Simulation summary

- Nb2Zr4C3N3 (space group P-3m1), P-3m1 order with 17% unlike pairs: PET-OMat-S (machine-learned potential) cell volume per atom 12.1 Å3/atom
- ReTlS4 (space group I41/amd): revTPSS cell volume per atom 30.2 Å3/atom
- VTiSi2 (space group Cmmm), +1.5% uniaxial strain along [001]: DFT-LDA cell volume per atom 13.1 Å3/atom
- ordered CdSe0.5Te0.5 (space group P-4m2): DFT (PBE) cell volume per atom 33.4 Å3/atom
- KLaZr2O6 (space group I-42m), +1.2% biaxial strain in the (001) plane: SevenNet-l3i5 (machine-learned potential) cell volume per atom 14.6 Å3/atom
- cubic NbKO3: DFT (PBE) cell volume per atom 13.0 Å3/atom; vs lab value: NbKO3 (P4mm): volume 12.98 Å³/atom (diffraction)
- Ag6AuPd (space group P4/mmm), -1% uniaxial strain along [001]: r2SCAN meta-GGA cell volume per atom 17.0 Å3/atom
- SnPb2Se3 (space group Fmmm): DFT (PBEsol) cell volume per atom 27.7 Å3/atom
- alpha-MoB2 (space group P6/mmm): DFT-LDA cell volume per atom 8.5 Å3/atom; vs lab value: volume 8.36 Å³/atom (diffraction)
- ordered GaP0.5Sb0.5 (space group R3m), at 8 GPa: DFT (PBEsol) cell volume per atom 21.9 Å3/atom
- K2Br3 (space group R-3c): DFT (PBEsol) cell volume per atom 35.1 Å3/atom
- NaSH (space group P21/m): DFT-LDA (remark: doubtful: it relaxed to a cell whose proportions differ from the given one's by over 8%) cell volume per atom 15.5 Å3/atom
- ZrAl2MgO6 (space group R32), at 4.5 GPa: rigid-ion Morse (force field) cell volume per atom 9.3 Å3/atom
- Nb2Ta (space group Fmmm), -1.6% biaxial strain in the (001) plane: DFT (PBE) cell volume per atom 18.0 Å3/atom
- Bi2RuTiO6 (space group R-3): MACE-MPA-0 (machine-learned potential) cell volume per atom 12.7 Å3/atom
- Co2CuS4 (space group Fd-3m): CHGNet 0.3.0 (machine-learned potential) cell volume per atom 15.3 Å3/atom; vs lab value: volume 15.14 Å³/atom (diffraction)